Formula & Space group & Case & Theory & Remark & Result & experiment \\
\hline
Nb2CTe & Imm2 & (100) surface, 8.0 Å film & PET-OMAD-S (machine-learned potential) & - & surface energy 1.18 J/m2 & - \\
beta-tin elemental silicon & I41/amd & (001) face, 16.5 Å film & revPBE & doubtful: it includes the strain energy of another functional's geometry & surface energy 0.96 J/m2 & Si (Fd-3m): surface energy = 1.24 J/m² (single crystal, solid-vapour) \\
NbMoN2 (niobium molybdenum nitride) & P3m1 & - & PBE & - & unit cell dimension a 2.897 Å; c 11.49 Å & - \\
thortveitite-type cadmium diarsenate & - & - & PBE & - & unit cell dimension a 7.118 Å; lattice parameter b 9.247 Å; c 4.955 Å & a = 6.945, b = 9.037, c = 4.853 Å (X-ray diffraction, on the paper's own axes) \\
carborundum & P3m1 & B-for-C substitution (site 4 of 5), 1 in 20 & PBEsol & - & unit cell dimension a 3.087 Å; c 12.68 Å; average distance from the impurity site to the 4 nearest atoms 1.946 Å; atomic volume change ΔΩ/Ω_0 1.083 % & - \\
intermetallic FePt2Ni & P4/mmm & Mn-for-Fe substitution, 25% Mn & PBE & - & unit cell dimension a 3.866 Å; c 3.698 Å; average distance from the impurity site to the 12 nearest atoms 2.708 Å; atomic volume change ΔΩ/Ω_0 0.556 % & - \\
PdNi3Si4 (palladium nickel silicide) & Pm & - & PBEsol & - & mean atomic volume 12.5 Å³/atom & - \\
SiGeAs2O & P21 & - & MACE-MPA-0 (machine-learned potential) & - & bulk modulus K 30 GPa & - \\